Experimentally, ScAg (Pm-3m) has a formation enthalpy of -52.5 kJ/mol, or -0.272 eV/atom. With LDA, we obtain for CsCl-type ScAg a formation energy of -0.33 eV/atom. With MS2, we obtain for defect chalcopyrite HgGa2Se4 a formation energy of -0.50 eV/atom. Experiment gives Ag7AsS6 (P213) a formation enthalpy of -201 kJ/mol (by electromotive force measurements). Calculations on argyrodite-type Ag7AsS6 with HSE06+D3 yield a formation energy of -0.13 eV/atom. With r2SCANh, we obtain for delafossite CuGaO2 a formation energy of -1.54 eV/atom. When NaNO2 (Imm2) is measured, the formation enthalpy is -0.93 eV/atom (rhombic, 298 K). With optB86b-vdW, we obtain for ferroelectric NaNO2 a formation energy of -1.00 eV/atom. In the lab, PbSe (Fm-3m) shows a formation enthalpy of -99.2 kJ/mol (give or take 0.031, by oxide-melt solution calorimetry). With optB88-vdW, we obtain for rock-salt PbSe a formation energy of -0.59 eV/atom. Experimentally, AuSn (P63/mmc) has a formation enthalpy of -30.5 kJ/mol (at 273 K, by metal solution calorimetry). Calculations on NiAs-type AuSn with PET-OMATPES (a learned potential that was trained on r2SCAN), at its own relaxed structure and not DFT's yield a formation energy of -0.12 eV/atom. When MnCl2 (R-3m) is measured, the formation enthalpy is -115.2 kcal/mol (CdCl2 type, 298 K). With MS2, we obtain for scacchite (MnCl2) (space group R-3m) a formation energy of -1.32 eV/atom. With r2SCAN+D3, we obtain for half-Heusler ZrCoSb a formation energy of -0.80 eV/atom. Calculations on Zr2InC MAX phase with r2SCAN yield a formation energy of -0.83 eV/atom. Measurements on MoN (phase not stated) find a formation enthalpy of -70 kJ/mol. With AM05, we obtain for delta3-MoN a formation energy of -0.52 eV/atom. With RPBE, we obtain for cubic CsSnCl3 (space group Pm-3m) a formation energy of -1.44 eV/atom.